DFT results

zircon-type HfSiO4 by DFT-PBEsol -> volume 11 A^3/atom; vs experiment: volume = 10.73 Å³/atom (diffraction)
zinc-blende GaP in F-43m, +0.75% biaxial strain in the (001) plane by PBE+rVV10L -> computed band gap 1.4 eV; vs experiment: GaP (F-43m): band gap = 2.25 eV (p-type)
InGaN2 in R-3m, No. 166 by PBE+D3 -> volume 11 A^3/atom
zinc-blende AlP, at 0.5 GPa by DFT-PBEsol -> average electron effective mass 0.32 m₀
MgZnO2 in P4/mmm, +0.8% biaxial strain in the (110) plane by DFT-PBEsol -> volume 10 A^3/atom
BAlP2 in P-4m2, No. 115 by optB88-vdW -> reciprocal of the direction-averaged inverse hole effective mass 0.329 m₀
D03 Ta3W by DFT (LDA) -> volume 17 A^3/atom
RuRh3 in Pm-3m, No. 221 by optB86b-vdW -> ΔE_f 0.0 eV per atom